DFT results

DFT (PBE) gives ordered AlP₀.₇₅As₀.₂₅(112̄0) surface [#160] (7.9-Å-thick slab) an ionisation energy of 5.63 eV.

DFT (PBEsol) predicts that ordered AlP₀.₄As₀.₆ [#160] (remark: without LO-TO splitting) has a highest Γ-point phonon frequency of 443 cm⁻¹.

HSE06@PBE predicts that a neutral O monovacancy in argutite (GeO₂) (simulation box of 24 atoms) has a theoretical largest spacing between adjacent energy levels near the Fermi level of 2.167 eV and a theoretical HOMO-LUMO energy gap ΔEHL of 2.167 eV. Experiment gives undoped GeO2 (rutile, P42/mnm) a band gap of 4.68 eV (10 K, optical absorption).

hybrid DFT (HSE06) gives w-BN(101̄0) surface (8.8-Å-thick slab) an electron affinity χ of 2.03 eV. Experimentally, BN (cubic, F-43m) has an electron affinity of -0.3 eV.

DFT (PBEsol) gives Si8C5Ge3 [P-4] a unit-cell parameter a of 4.823 Å and a unit-cell edge length c of 9.428 Å.

DFT (PBEsol) predicts that ordered Cd₀.₅Zn₀.₅Te(112̄0) surface [#156] (6.6-Å-thick slab) has an electron affinity χ of 3.55 eV.

DFT (PBEsol) gives ordered Sn₀.₅Ge₀.₅O₂(100) surface [#119] (7.8-Å-thick slab) an ionisation energy of 6.58 eV.

hybrid DFT (HSE06) predicts that a neutral Cd monovacancy in PbCdI₄ [#166] (simulation box of 24 atoms) (remark: doubtful: the moment doesn't fit the electron count, so bands are partly filled on this k-mesh) has a theoretical largest spacing between adjacent energy levels near the Fermi level of 2.721 eV, a theoretical HOMO-LUMO energy gap ΔEHL of 0.000 eV, a total spin magnetic moment of the cell of 1.75 Bohr magnetons and a largest atomic spin magnetic moment of 0.205 Bohr magnetons.

mBJ predicts that ordered Sn₀.₂₅Si₀.₂₅Ge₀.₅ [#115] has a theoretical largest spacing between adjacent energy levels near the Fermi level of 0.583 eV and a theoretical HOMO-LUMO energy gap ΔEHL of 0.583 eV.

DFT (r2SCAN) predicts that Hf₂PtNiGe₂ [#115] has a unit-cell parameter a of 4.206 Å and a unit-cell edge length c of 6.032 Å.

DFT (PBE) predicts that La₂PtAlSi₂(100) surface [#44] (4.3-Å-thick slab) has a surface energy γ of 1.15 J/m^2.

PET-MAD-S 1.6 (machine-learned potential) gives a neutral Hf monovacancy (next to 1 C and 5 N) in Hf₄CN₃ [#65] (supercell size: 32 atoms, reference: pure elements) a formation energy E_f of 2.62 eV.